formula & space group & system & method & result & expt. \\
\hline
SnMoS$_2$Se$_2$ & #156 & -0.8% isotropic strain within the (0001) plane & PBE+D3(BJ) & lattice parameter a 3.404 Å; density ρ 5.902 g/cc; average nearest-neighbor distance 2.546 Å; min. S–1NN distance 2.453 Å; longest S–neighbour distance in the first coordination sphere 2.557 Å & - \\
phosphorus & #64 & pressure: 0.5 GPa & PBE+D3(BJ) & lattice parameter a 3.332 Å; cell parameter along the b axis 10.13 Å; c lattice constant 4.107 Å; density ρ 2.969 g/cc; average nearest-neighbor distance 2.231 Å; min. P–1NN distance 2.231 Å & P (black phosphorus, Cmce) at ambient pressure: density 2.7 g/cm³ (approximate); P (orthorhombic black phosphorus (A17), Cmce): a = 3.316, b = 10.484, c = 4.379 Å (Cmce setting, X-ray diffraction, on the paper's own axes) \\
FeCo$_3$Si$_2$O$_8$ & #74 & - & PBE+U & lattice parameter a 5.812 Å; cell parameter along the b axis 11.56 Å; c lattice constant 8.504 Å & - \\
GaAl2As3 & P3m1 & +1.5% biaxial strain in the (0001) plane & r2SCAN & lattice parameter a 4.074 Å; c lattice constant 9.759 Å; density ρ 4.126 g/cc; average nearest-neighbor distance 2.460 Å; min. As–1NN distance 2.458 Å; longest As–neighbour distance in the first coordination sphere 2.485 Å & - \\
SiGe5N8 & Pm & +1.5% biaxial strain in the (001) plane & r2SCAN & lattice parameter a 8.085 Å; cell parameter along the b axis 3.098 Å; c lattice constant 7.939 Å; density ρ 4.880 g/cc; average nearest-neighbor distance 1.815 Å; min. N–1NN distance 1.735 Å & - \\
Cd4HfSnO8 & P2/m & at 7.5 GPa & r2SCAN & lattice parameter a 5.523 Å; cell parameter along the b axis 3.173 Å; c lattice constant 9.841 Å; density ρ 8.425 g/cc; average nearest-neighbor distance 2.112 Å; min. Cd–1NN distance 2.228 Å & - \\
NbWS$_2$Se$_2$ & - & isolated sheet & PBEsol & lattice parameter a 3.297 Å; cell parameter along the b axis 5.721 Å; average nearest-neighbor distance 2.451 Å; thickness d from the bottommost to the topmost atom 3.243 Å & - \\
Fe$_3$Ni$_3$Se$_8$ & #12 & -3% isotropic strain within the (001) plane & LDA & lattice parameter a 11.18 Å; cell parameter along the b axis 3.412 Å; c lattice constant 12.02 Å; density ρ 7.899 g/cc; average nearest-neighbor distance 2.302 Å; min. Se–1NN distance 2.271 Å & - \\